Simulation summary

r2SCAN meta-GGA gives B2 cesium hydride (+0.75% shear deformation between [110] and [001]) a hole effective mass (harmonic mean over directions) of 0.534 m_0.

DFT-LDA gives Sr2MnCoO6 (strontium manganese cobalt oxide) in P4/mmm, #123 (biaxially strained by -2.4% in the (100) plane, cell otherwise fixed) a density of states within about 0.2 eV of the Fermi energy of 0.670 states/eV per atom, a spin polarisation in the vicinity of the Fermi level of 14.09 %, a largest atomic spin magnetic moment of 2.049 Bohr magnetons, a ΔE vs. the undeformed cell of 18.35 meV/atom and an average in-plane stress (σxx + σyy)/2 (tensile > 0) of -11.78 GPa.

MACE-MPA-0 (machine-learned potential) gives intermetallic Mn2Fe3PtNi4 in P4mm, #99 (remark: without LO-TO splitting) a highest optical phonon frequency at Γ of 240 cm⁻¹.

rev-vdW-DF2 gives nickel phosphorus triselenide in R3, #146 (ε_biax = -0.75% in the (0001) plane) a calculated electronic band gap of 0.22 eV. Experimentally, unstrained NiPSe3 (C2/m) has an optical gap of 1.2 eV.

DFT (PBEsol) gives Al3PAsSb in Cm (+1.5% biaxial strain in the (001) plane) a longest As bond length in the first coordination shell of 2.493 Å and a strain component in the direction normal to (001) of -1.266 %.

r2SCAN meta-GGA gives hexagonal Co2Ge in P63/mmc (at 20 GPa) a density of states within about 0.2 eV of the Fermi energy of 0.812 states/eV per atom.

SCAN gives K4ZnP2 (potassium zinc phosphide) in R-3m, #166 (+3% shear deformation between [0001] and [1-100]) a ΔE vs. the undeformed cell of 0.474 meV/atom and a shear component of the stress tensor of 0.145 GPa.

PET-MAD-S 1.6 (machine-learned potential) predicts that ordered Hf0.5Zr0.5NbN2 in Pmm2, #25 (remark: without LO-TO splitting) has a highest optical phonon frequency at Γ of 668 cm⁻¹.

DFT-LDA gives InGaN2 in P-4m2 (+4.5% uniaxial strain along [001]) a V/N of 13.1 Å³ per atom.

PET-OMat-S (machine-learned potential) gives GeSi2N4 in Pm, #6 a V/N of 11.3 Å³ per atom.

PET-OMat-S (machine-learned potential) predicts that LaNiCoGe2 (lanthanum nickel cobalt germanide) in I-4m2, #119 has a K0 of 103 GPa.

DFT (PBEsol) gives barium fluoride in Fm-3m, #225 (lattice fixed to that of SrF2) an average high-frequency dielectric constant of 2.638, a static refractive index n(0) averaged over directions of 1.624 and a Δn (ne − no) of 0.000. When unstrained BaF2 (fluorite, Fm-3m) is measured, the electronic permittivity is 2.15 (298 K). When unstrained BaF2 (phase not stated) is measured, the refractive index is 1.4741 (cubic).

EAM (force field) gives CoAg in Cmmm a softest optical mode frequency at q = 0 (negative if unstable) of -70.46 cm⁻¹.

PET-OMat-S (machine-learned potential) predicts that YInN2 (yttrium indium nitride) in P-3m1, #164 (under 8 GPa pressure) has a V/N of 13.2 Å³ per atom.

MACE-MPA-0 (machine-learned potential) gives WC-type NbN in P-6m2 (+1% uniaxial strain along [0001], other dimensions held) (remark: without LO-TO splitting) a highest optical phonon frequency at Γ of 531 cm⁻¹.

optB88-vdW gives tin in Pm-3m, #221 (starting from the R-3m structure) a calculated electronic band gap of 0.00 eV. When Sn (Fd-3m) is measured, the band gap is 0 eV (at an unstated temperature).

DFT (PBEsol) gives hexagonal close-packed rhenium (ε_biax = -0.75% in the (0001) plane) a V/N of 14.4 Å³ per atom. Measurements on unstrained Re (P63/mmc) find a volume of 14.71 Å³/atom (diffraction).

DFT (PBE) gives LaScBiAlO6 in R3, #146 an a-axis length of 5.773 Å, a lattice constant c of 13.92 Å, a ρ_calc of 6.397 g/cm3, an average nearest-neighbour interatomic distance of 2.051 Å, a shortest La nearest-neighbour distance of 2.331 Å and a longest La bond length in the first coordination shell of 2.331 Å.

HSE06@PBE predicts that a nanosheet of ordered MoS1.5Se0.5 (strained -0.5% along both in-plane axes) (remark: doubtful) has an ionization potential (IP) of 5.64 eV.

PBE0 predicts that Ca2ScNbO6 (calcium scandium niobium oxide) in P4/mmm, #123 has a calculated electronic band gap of 3.27 eV.

rev-vdW-DF2 predicts that ordered W0.25Mo0.75S2 in P-6m2, #187 has a ρ_calc of 5.635 g/cm3, an average nearest-neighbour interatomic distance of 2.411 Å, an a-axis length of 3.168 Å, a lattice constant c of 24.69 Å and an average distance from the S site to its 3 nearest neighbors of 2.411 Å.

GFN1-xTB (tight binding) predicts that α-silicon nitride (-0.5% strain applied along the [11-20] axis) has a ΔE vs. the undeformed cell of 0.217 meV/atom and a stress along the uniaxial loading direction (positive for tension) of -1.188 GPa.

HSE06@PBE gives pyrite-type HInO2 a calculated electronic band gap of 3.27 eV. In experiments on HInO2 (Pmn21), the optical gap is 3.7 eV (at an unstated temperature, by diffuse reflectance, on a powder).

HSE06 hybrid DFT gives ZrPCl in P-4m2, #115 a calculated electronic band gap of 1.30 eV.

DFT (PBEsol) gives a sheet of WSSe (remark: doubtful) an EA of 3.31 eV.

PBE+U gives CsMnOF3 in Pbam, #55 a magnetization M of 0.50 Bohr magnetons per atom.

RPBE gives intermetallic MoHg6 in Fm-3m, #225 a V/N of 24.1 Å³ per atom.

DFT (PBEsol) gives scandium tantalate in P-4m2, #115 (under 5 GPa pressure) a V/N of 10.2 Å³ per atom.

rev-vdW-DF2 gives cobalt monogermanide in Pm-3m, #221 a V/N of 12.5 Å³ per atom.

DFT (PBEsol) predicts that ordered Ba0.5Sr0.5O in R-3m, #166 has an E_form of -1.97 eV atom⁻¹.

rVV10+U gives BiPCr2O6 in R3, #146 (remark: not the ground state) a hole effective mass (harmonic mean over directions) of 1.933 m_0 and a largest atomic spin magnetic moment of 2.945 Bohr magnetons.

DFT (PBE) gives InGaO3 (indium gallium oxide) in R32, #155 an E_form of -1.65 eV atom⁻¹.